Simulation summary

Within an optimally tuned hybrid (PBE-based, with a spin-orbit correction), tetragonal Rh2UO6 (P42/mnm) is found to have a calculated lowest direct band gap minus fundamental band gap from the optimally tuned hybrid of 0.09 eV. A (0001) slab of hexagonal ordered Sc1.5Al0.5N (P63/mmc) was studied in r²SCAN, where its surface energy equals 1.84 J m-2. Within r2SCAN+rVV10, cubic ordered Mg0.75Zn0.25Te (P-43m) is found to have a density ρ of 4.20 g/cm3, an energy relative to competing phases of 15 meV per atom and a cohesive energy of 3.03 eV per atom. orthorhombic TbPd2Ge (Pnma) was studied in r²SCAN, where its volume equals 18.2 Å3/atom. Within band alignment in G0W0 (on r2SCAN's bands), a (210) slab of orthorhombic magnesium tetraboride (MgB4) (Pnma) (remark: about 1.6 eV less on a face of like energy) is found to have an ionization energy (G0W0) of 4.31 eV and an E_vac − E_CBM (G_0W_0) of 3.52 eV. The (001) surface of beta-ZrSi (Cmcm) was studied in GGA-PBEsol, where its surface energy equals 2.04 J m-2. Within learned potential, on a structure that it relaxed and DFT didn't, a (100) slab of tetragonal AgCuZnSnTe4 (I-4) (slab: large) is found to have a MLIP adsorption energy of CO at the MLIP-relaxed geometry, without DFT relaxation of -0.29 eV. The (110) surface of Tb2Ir2Si (C2/c) was studied in r²SCAN, where its surface energy equals 1.48 J m-2. tetragonal CaCuSeF (P4/nmm) was studied in r²SCAN, where its bulk elastic modulus equals 74 GPa. hexagonal Ba3MgSb2O9 (P63/mmc) was studied in G₀W₀@r2SCAN (with r2SCAN's spin-orbit coupling added), where its calculated smallest direct gap from G0W0 with spin-orbit coupling equals 5.53 eV and its calculated energy difference between the lowest direct and fundamental quasiparticle gaps (G₀W₀ including spin–orbit coupling) equals 0.00 eV. Within r2SCAN+rVV10, Ti7NbN8 (Fm-3m) is found to have a calculated band gap of 0.00 eV. rhombohedral BiMgO3 (R3) was studied in r²SCAN, where its volume equals 12.6 Å3/atom. tetragonal zinc cyanamide (ZnCN2) (I-42d) was studied in DD-r2SCANH with spin-orbit coupling, where its calculated band gap equals 6.08 eV. Experimentally, it has a band gap of 4.32 eV (indirect gap). A (221) slab of cubic La3Sn (Pm-3m) was studied in r²SCAN, where its surface energy equals 0.81 J m-2. Within RPBE, hexagonal Lu2MoTc3 (P63/mmc) (remark: +2.36 eV on another face) is found to have a hydrogen adsorption energy minus sulfur adsorption energy calculated with the RPBE functional of 2.05 eV. Within r²SCAN, rhombohedral Sc2GeTe4 (R-3m) is found to have a density ρ of 5.31 g/cm3, an energy relative to competing phases of 79 meV per atom and a cohesive energy of 3.97 eV per atom.